Simulation summary

* ordered Ge₀.₅Si₀.₅O₂ (space group #186): rigid-ion Morse (force field) average volume per atom 18.9 Å³ per atom
* TiIn (space group P4/mmm): DFT-PBEsol average volume per atom 18.4 Å³ per atom
* GeBiSbTe4 (space group R3m), +1.2% uniaxial strain along [1-100]: rev-vdW-DF2 average volume per atom 32.0 Å³ per atom
* SiNiGe (space group #194): PET-OMat-S (machine-learned potential) average volume per atom 14.3 Å³ per atom
* ZrTiN2O (space group Cm), at 5 GPa: CHGNet 0.3.0 (machine-learned potential) average volume per atom 11.0 Å³ per atom
* LiBe₂SiGe (space group #129), -1.5% (001) biaxial strain: DFT-PBE average volume per atom 13.9 Å³ per atom
* ZnB12C2 (space group R-3m): PET-OMAD-S (machine-learned potential) average volume per atom 7.7 Å³ per atom
* LiAgGa₂Si₂ (space group #164), under 6 GPa pressure: DFT-PBE average volume per atom 16.0 Å³ per atom
* Ti (space group P6/mmm), at 2 GPa: GFN1-xTB (tight binding) average volume per atom 18.0 Å³ per atom [measured: Ti (P63/mmc) at ambient pressure: volume = 17.64 Å³/atom (diffraction)]
* pyrochlore AgTaO3 (space group Fd-3m): MACE-MPA-0 (machine-learned potential) average volume per atom 14.6 Å³ per atom [measured: AgTaO3 (R3c): volume = 12.10 Å³/atom (diffraction)]
* ordered Sc₀.₅In₀.₅N (space group #31), uniaxially strained by +0.8% along [001]: DFT (LDA) average volume per atom 14.5 Å³ per atom
* K2NiF4 (space group I4/mmm): PET-OMat-S (machine-learned potential) average volume per atom 15.6 Å³ per atom [measured: volume = 14.99 Å³/atom (diffraction)]